DFT results

Experimentally, BiBO3 (P21/c) has a volume of 13.07 Å³/atom (diffraction). At the r2SCAN+rVV10 level, BiBO3 in P21/c, no. 14 shows a cell volume per atom of 12.8 A^3/atom. According to r2SCAN meta-GGA, Cu2In2TeS3 in C2, no. 5 has a cell volume per atom of 23.2 A^3/atom. At the r2SCAN meta-GGA level, Fe3Co5 in P4/mmm, no. 123 shows a cell volume per atom of 11.3 A^3/atom. At the r2SCAN meta-GGA level, Li2MgGeO4 in Pmn21, no. 31 shows a cell volume per atom of 10.7 A^3/atom. At the HSE06 hybrid DFT level, ordered Ba0.75Sr0.25O in Pm-3m, no. 221 shows a cell volume per atom of 20.2 A^3/atom. According to HSE06 hybrid DFT, Ca3CdO4 in Cmmm, no. 65 has a cell volume per atom of 13.6 A^3/atom. According to r2SCAN meta-GGA, BaAgZn in P63/mmc, no. 194 has a cell volume per atom of 28.9 A^3/atom. At the DFT (PBEsol) level, Ti5Nb3 in P4/mmm shows a cell volume per atom of 16.8 A^3/atom. At the r2SCAN+rVV10 level, sillenite Bi12AlO20 shows a cell volume per atom of 15.3 A^3/atom. At the r2SCAN meta-GGA level, Ba6CeO8 in Fm-3m, no. 225 shows a cell volume per atom of 21.7 A^3/atom. At the DFT (PBEsol) level, HfTaN in P4/nmm, no. 129 shows a cell volume per atom of 13.8 A^3/atom. Experiment gives NiNb3S6 (P6322) a volume of 17.12 Å³/atom (diffraction). According to r2SCAN meta-GGA, NiNb3S6 in P6322 has a cell volume per atom of 17.4 A^3/atom. According to r2SCAN meta-GGA, TlTa3O9 in P21/m, no. 11 has a cell volume per atom of 12.7 A^3/atom. At the r2SCAN+rVV10 level, K3TiSe3 in P21/c, no. 14 shows a cell volume per atom of 30.4 A^3/atom. At the r2SCAN meta-GGA level, MgNiIr in P4322 shows a cell volume per atom of 14.4 A^3/atom. According to r2SCAN+rVV10, ordered MgTe0.75Se0.25 in Pmn21, no. 31 has a cell volume per atom of 31.4 A^3/atom. According to r2SCAN meta-GGA, Ti5Zn2Al in P4/mmm, no. 123 has a cell volume per atom of 16.1 A^3/atom. At the r2SCAN meta-GGA level, AcIr3Ga2 in P6/mmm shows a cell volume per atom of 18.1 A^3/atom. According to HSE06 hybrid DFT, chalcopyrite LiInSe2 in I-42d has a cell volume per atom of 26.3 A^3/atom. According to r2SCAN meta-GGA, Cu2MgSiTeS3 in Cm has a cell volume per atom of 20.5 A^3/atom. In experiments on NaLiTe (Pnma), the volume is 25.07 Å³/atom (diffraction). According to r2SCAN meta-GGA, NaLiTe in Pnma, no. 62 has a cell volume per atom of 24.5 A^3/atom. According to r2SCAN meta-GGA, ordered Zr0.75Ti0.25Zn in P4/mmm, no. 123 has a cell volume per atom of 17.6 A^3/atom. Measurements on Ba4GeAs4 (P-43n) find a volume of 33.56 Å³/atom (diffraction). At the r2SCAN+rVV10 level, Ba4GeAs4 in P-43n, no. 218 shows a cell volume per atom of 33.4 A^3/atom. As measured, NbRhSi (Pnma) has a volume of 14.48 Å³/atom (diffraction). According to r2SCAN meta-GGA, NbRhSi in Pnma, no. 62 has a cell volume per atom of 14.6 A^3/atom. At the r2SCAN meta-GGA level, Fe5Pt4 in I4/mmm, no. 139 shows a cell volume per atom of 13.8 A^3/atom. At the r2SCAN meta-GGA level, Cr4ZnGaC2 in P-6m2, no. 187 (spin-paired calculation) shows a cell volume per atom of 10.9 A^3/atom. At the HSE06 hybrid DFT level, Li2MgZrO4 in I-4m2, no. 119 shows a cell volume per atom of 9.9 A^3/atom. According to r2SCAN meta-GGA, GaGeO3 in Cc has a cell volume per atom of 12.4 A^3/atom. In experiments on NaCdPO4 (Pna21), the volume is 12.71 Å³/atom (diffraction). According to r2SCAN meta-GGA, NaCdPO4 in Pnma, no. 62 has a cell volume per atom of 12.7 A^3/atom. According to HSEsol, Ga4SnSb2Te in I-42m, no. 121 has a cell volume per atom of 28.5 A^3/atom. According to r2SCAN meta-GGA, Ag2Mg2F7 in Fd-3m, no. 227 has a cell volume per atom of 12.3 A^3/atom. At the r2SCAN meta-GGA level, Cd2ZnSe2S in Cm shows a cell volume per atom of 25.4 A^3/atom.